Computed values

crystal	space group	case	theory	computed energy band gap [eV]	experiment
orthorhombic TiGe2N4	#62	-	r2SCAN+rVV10	2.0	-
AlHfVO6	P21/m	-	r2SCAN	1.7	-
orthorhombic TiSrO	#72	-	r2SCAN	0.0	-
Ba2Pd6InB	Fm-3m	-	r2SCAN	0.0	-
vacancy-ordered double perovskite SnCs2Cl6	-	-	HSE06	4.0	optical gap 4.53 eV (powder, diffuse reflectance)
tetragonal BeCuO2	#131	-	r2SCAN+U	1.7	-
triclinic TiInCdF6	#1	-	r2SCAN+U	1.7	-
orthorhombic Ga2ZnS4	#74	-	HSE06	0.5	-
tetragonal Sn2NbLa	#141	-	r2SCAN	0.0	-
hexagonal CrMgCuTe3	#186	-	r2SCAN+rVV10	0.0	-
monoclinic PdFe2S4	#14	-	r2SCAN+rVV10	0.4	-
rhombohedral Sr3N2	#167	-	HSE06	1.0	-
2H-WSeS	P63mc	-	HSE06	1.5	WSeS (P3m1): optical gap 1.89 eV (film, 1 layer, 4 K, reflectance contrast and photoluminescence)
monoclinic PbGeO4	#13	-	HSE06	1.6	-
Cu2S	Cmcm	no spin	r2SCAN+rVV10	0.0	Cu2S (phase not stated): band gap 1.2 eV
tetragonal SnMgRb2Te4	#121	-	r2SCAN+rVV10	1.3	-